{"formula": "InAlP2", "sg": "I-42d, no. 122", "xc": "r2SCAN meta-GGA", "⟨ε_static⟩": 11.0, "mean polar optical phonon energy [meV]": 46, "⟨ħω_ph⟩ [meV]": 32}
{"formula": "pyroxene-type BiGaO3", "xc": "r2SCAN meta-GGA", "⟨ε_static⟩": 30.2, "mean polar optical phonon energy [meV]": 41, "⟨ħω_ph⟩ [meV]": 39}
{"formula": "AgAlTe2 (silver aluminum telluride)", "sg": "I-42d, no. 122", "xc": "r2SCAN meta-GGA", "⟨ε_static⟩": 9.4, "mean polar optical phonon energy [meV]": 30, "⟨ħω_ph⟩ [meV]": 18}
{"formula": "CaAl4O7 (calcium dialuminate)", "sg": "C2/c, no. 15", "xc": "r2SCAN meta-GGA", "⟨ε_static⟩": 8.5, "mean polar optical phonon energy [meV]": 64, "⟨ħω_ph⟩ [meV]": 58, "observed": "static permittivity 8.45 (powder, microwave dielectric measurement)"}
{"formula": "Mg2FeH6 (magnesium iron hydride)", "sg": "Fm-3m, no. 225", "xc": "r2SCAN meta-GGA", "⟨ε_static⟩": 16.3, "mean polar optical phonon energy [meV]": 52, "⟨ħω_ph⟩ [meV]": 106}
{"formula": "corundum-type Mg4Ta2O9", "xc": "r2SCAN meta-GGA", "⟨ε_static⟩": 11.8, "mean polar optical phonon energy [meV]": 84, "⟨ħω_ph⟩ [meV]": 49, "observed": "static permittivity 11.5 (ceramic, at microwave frequency)"}
{"formula": "rutile tin dioxide", "sg": "P42/mnm, no. 136", "xc": "r2SCAN meta-GGA", "⟨ε_static⟩": 11.0, "mean polar optical phonon energy [meV]": 71, "⟨ħω_ph⟩ [meV]": 48, "observed": "static permittivity 9 (ceramic)"}
{"formula": "La3Cu3Sb4", "sg": "I-43d, no. 220", "xc": "r2SCAN meta-GGA", "⟨ε_static⟩": 27.4, "mean polar optical phonon energy [meV]": 17, "⟨ħω_ph⟩ [meV]": 15}